Calculated properties

Calculations on Ti3TaSb2P2 (P3m1, no. 156) with r2SCAN yield a ρ of 7.211 g/cm3, a mean nearest-neighbour distance of 2.541 angstrom, a lattice parameter a of 3.658 angstrom, a c-axis length of 12.52 angstrom and a mean bond length between the Ta site and its 3 nearest neighbours of 2.471 angstrom. Calculations on Al4CuSi (R-3m, no. 166) with r2SCAN yield a ρ of 3.297 g/cm3, a mean nearest-neighbour distance of 2.470 angstrom, a lattice parameter a of 4.193 angstrom, a c-axis length of 19.80 angstrom and a mean bond length between the Cu site and its 8 nearest neighbours of 2.488 angstrom. Calculations on AlGa4P4As (I-4m2, no. 119) with r2SCAN yield a ρ of 4.031 g/cm3, a mean nearest-neighbour distance of 2.375 angstrom, a lattice parameter a of 3.890 angstrom, a c-axis length of 27.48 angstrom and a mean bond length between the Ga site and its 4 nearest neighbours of 2.384 angstrom. With r2SCAN, we obtain for Bi2SnIn5SbTe (P1, no. 1) a ρ of 6.090 g/cm3, a mean nearest-neighbour distance of 2.846 angstrom, a lattice parameter a of 6.670 angstrom, a lattice parameter b of 8.166 angstrom, a c-axis length of 8.170 angstrom and a mean interatomic distance between antimony and its 4 nearest neighbouring atoms of 2.849 angstrom. Experimentally, Sn (white (β), I41/amd) has a density of 7.28 g/cm³ (298 K). With r2SCAN, we obtain for elemental tin (Fmmm, no. 69) a ρ of 7.229 g/cm3, a mean nearest-neighbour distance of 3.277 angstrom, a lattice parameter a of 3.332 angstrom, a lattice parameter b of 5.643 angstrom, a c-axis length of 5.801 angstrom and a mean bond length between the Sn site and its 12 nearest neighbours of 3.437 angstrom. With r2SCAN, we obtain for BiTlO4 (Cmmm, no. 65) (remark: doubtful: the cells may differ in a second way, such as a distortion that only some of them made, so their differences needn't come from the stated change) a ρ of 9.242 g/cm3, a mean nearest-neighbour distance of 2.122 angstrom, a lattice parameter a of 6.961 angstrom, a lattice parameter b of 7.266 angstrom, a c-axis length of 3.392 angstrom and a mean interatomic distance between thallium and its 6 nearest neighbouring atoms of 2.237 angstrom. Calculations on W2O3 (R-3c) with r2SCAN yield a ρ of 13.06 g/cm3, a mean nearest-neighbour distance of 2.071 angstrom, a lattice parameter a of 4.603 angstrom, a c-axis length of 17.28 angstrom and a mean interatomic distance between tungsten and its 6 nearest neighbouring atoms of 2.102 angstrom. Calculations on SrMnRuP2 (I-4m2) with PBEsol (remark: not the ground state) yield a ρ of 5.951 g/cm3, a mean nearest-neighbour distance of 2.460 angstrom, a lattice parameter a of 3.938 angstrom, a c-axis length of 11.00 angstrom and a mean bond length between the Ru site and its 4 nearest neighbours of 2.270 angstrom. With r2SCAN, we obtain for CaAgSbO4 (I-4, no. 82) a ρ of 4.087 g/cm3, a mean nearest-neighbour distance of 2.006 angstrom, a lattice parameter a of 5.768 angstrom and a mean bond length between the Ca site and its 4 nearest neighbours of 2.244 angstrom. Calculations on Tl2Ba (Imma, no. 74) with PBEsol yield a ρ of 9.178 g/cm3, a mean nearest-neighbour distance of 3.223 angstrom, a lattice parameter a of 5.344 angstrom, a lattice parameter b of 8.447 angstrom, a c-axis length of 8.754 angstrom and a mean bond length between the Tl site and its 4 nearest neighbours of 3.090 angstrom. With PBEsol, we obtain for antiperovskite AlGd3C (under biaxial strain of -1.2% in the (001) plane) a ρ of 7.467 g/cm3, a mean nearest-neighbour distance of 2.615 angstrom, a d_min(Gd–first shell) of 2.407 angstrom, a maximum distance from Gd to its first-shell neighbors of 2.450 angstrom and an ε_⊥ (normal to the (001) plane) of 0.577 %. With HSE06, we obtain for FeLaF6 (Fm-3m, no. 225) (under biaxial strain of +0.8% in the (110) plane) a ρ of 3.275 g/cm3, a mean nearest-neighbour distance of 1.989 angstrom, a d_min(Fe–first shell) of 1.936 angstrom, a maximum distance from Fe to its first-shell neighbors of 1.949 angstrom and an ε_⊥ (normal to the (110) plane) of -0.790 %. With HSE06+D3, we obtain for Ga2Au2Se3S (Pm, no. 6) a ρ of 6.628 g/cm3, a mean nearest-neighbour distance of 2.370 angstrom, a lattice parameter a of 4.792 angstrom, a lattice parameter b of 6.268 angstrom, a c-axis length of 6.695 angstrom and a lattice parameter β (conventional cell) of 91.44 degrees. With PBEsol, we obtain for Ba5Se4Te (Immm, no. 71) a ρ of 5.150 g/cm3, a mean nearest-neighbour distance of 3.276 angstrom, a lattice parameter a of 4.678 angstrom, a lattice parameter b of 6.645 angstrom, a c-axis length of 23.45 angstrom and a mean bond length between the Ba site and its 6 nearest neighbours of 3.316 angstrom. With r2SCAN, we obtain for Mo2ScB4 (Immm, no. 71) a ρ of 6.653 g/cm3, a mean nearest-neighbour distance of 2.052 angstrom, a lattice parameter a of 3.111 angstrom, a lattice parameter b of 3.261 angstrom, a c-axis length of 13.78 angstrom and a mean bond length between the Mo site and its 7 nearest neighbours of 2.365 angstrom. In experiments on Mn2N (phase not stated), the density is 6.51 g/cm³ (X-ray). Calculations on dimanganese nitride (Pnnm, no. 58) with r2SCAN yield a ρ of 6.876 g/cm3, a mean nearest-neighbour distance of 1.951 angstrom, a lattice parameter a of 4.377 angstrom, a lattice parameter b of 4.919 angstrom, a c-axis length of 2.779 angstrom and a mean bond length between the Mn site and its 3 nearest neighbours of 1.959 angstrom. With r2SCAN, we obtain for Ca5S4Se (I4/mmm, no. 139) a ρ of 2.841 g/cm3, a mean nearest-neighbour distance of 2.846 angstrom, a lattice parameter a of 4.070 angstrom, a c-axis length of 28.76 angstrom and a mean bond length between the Ca site and its 6 nearest neighbours of 2.877 angstrom. Calculations on NbPt2Se4Te2 (C2/m) with rVV10 yield a ρ of 7.758 g/cm3, a mean nearest-neighbour distance of 2.647 angstrom, a lattice parameter a of 6.771 angstrom, a lattice parameter b of 11.36 angstrom, a c-axis length of 5.893 angstrom and a lattice parameter β (conventional cell) of 95.20 degrees. Calculations on PbVO2 (R-3m, no. 166) with r2SCAN yield a ρ of 8.308 g/cm3, a mean nearest-neighbour distance of 2.153 angstrom, a lattice parameter a of 3.116 angstrom, a c-axis length of 20.69 angstrom and a mean bond length between the Pb site and its 2 nearest neighbours of 2.470 angstrom. With r2SCAN, we obtain for KInS (Pnma) a ρ of 3.757 g/cm3, a mean nearest-neighbour distance of 2.966 angstrom, a lattice parameter a of 7.944 angstrom, a lattice parameter b of 5.580 angstrom, a c-axis length of 7.417 angstrom and a mean bond length between the In site and its 2 nearest neighbours of 2.790 angstrom. With r2SCAN, we obtain for AlMoO4 (Cmmm, no. 65) a ρ of 5.253 g/cm3, a mean nearest-neighbour distance of 1.895 angstrom, a lattice parameter a of 6.326 angstrom, a lattice parameter b of 6.613 angstrom, a c-axis length of 2.825 angstrom and a mean bond length between the Al site and its 6 nearest neighbours of 1.893 angstrom. Experimentally, RbIO3 (R3m) has a density of 4.56 g/cm³ and a = 6.413 Å. With r2SCAN, we obtain for RbIO3 (R3m) a ρ of 4.616 g/cm3, a mean nearest-neighbour distance of 2.072 angstrom, a lattice parameter a of 6.404 angstrom, a c-axis length of 7.910 angstrom and a mean bond length between the Rb site and its 12 nearest neighbours of 3.239 angstrom. Calculations on AlGa6As7 (R3m, no. 160) with r2SCAN yield a ρ of 5.052 g/cm3, a mean nearest-neighbour distance of 2.454 angstrom, a lattice parameter a of 4.009 angstrom, a c-axis length of 68.70 angstrom and a mean bond length between the As site and its 4 nearest neighbours of 2.455 angstrom. Calculations on La2MgNa (Pmm2, no. 25) with r2SCAN yield a ρ of 4.119 g/cm3, a mean nearest-neighbour distance of 3.462 angstrom, a lattice parameter a of 3.583 angstrom, a lattice parameter b of 4.933 angstrom, a c-axis length of 7.415 angstrom and a mean bond length between the Na site and its 12 nearest neighbours of 3.646 angstrom.